Task: estimate the r2SCAN result for HfSi₂O₆ in C2/c, #15.
Answer: static dielectric constant 8.4

Task: estimate the r2SCANh result for AgAlTeS in Cc.
Answer: static dielectric constant 8.5

Task: estimate the r2SCAN+rVV10 result for NaBiTe2 in R-3m.
Answer: static dielectric constant 42.0

Q: What does r2SCAN+D4 give for AlGa₂Te₃ in C2/m, #12?
A: The static dielectric constant is 9.7.

Q: What does r2SCAN+rVV10 give for Hg₂CsBr₅ in P2₁/m, #11?
A: The static dielectric constant is 15.3.

Q: What does HSEsol give for Ba₂AsCl in I4₁/amd, #141?
A: The static dielectric constant is 15.3.

Q: What does B3LYP give for chalcopyrite AlAgS₂?
A: The static dielectric constant is 7.8.

Task: estimate the r2SCAN+U, with HSE06's ε∞ result for MgMnTi2O6 in R3.
Answer: static dielectric constant 19.4

Q: What does r2SCAN+rVV10 give for Tl₂Li₂GeTe₄ in Fmm2, #42?
A: The static dielectric constant is 25.8.

Task: estimate the r2SCANh result for ZnInAlO4 in Cmcm.
Answer: static dielectric constant 11.3

Q: What does r2SCANh give for GaCuTeSe in Cc, #9?
A: The static dielectric constant is 11.3.

Task: estimate the r2SCAN+U, with HSE06's ε∞ result for CoTa2O6 in P42/mnm.
Answer: static dielectric constant 30.6
As measured, CoTa2O6 (P42/mnm) has a static permittivity of 29 (microwave dielectric measurement).

Q: What does r2SCAN, with HSE06's ε∞ give for pyrochlore Zr₂Gd₂O₇?
A: The static dielectric constant is 39.2.
In experiments on Zr2Gd2O7 (Fd-3m), the static permittivity is 33 (pyrochlore).

Task: estimate the r2SCAN result for wolframite-type InVO4 in P2/c.
Answer: static dielectric constant 29.7

Q: What does HSEsol give for ordered Mg₀.₈Zn₀.₂Se in R3m, #160?
A: The static dielectric constant is 7.2.

Task: estimate the r2SCAN+U result for columbite-type V₂ZnO₆.
Answer: static dielectric constant 26.9
In experiments on V2ZnO6 (C2/m), the static permittivity is 14.6 (polycrystal, microwave dielectric measurement).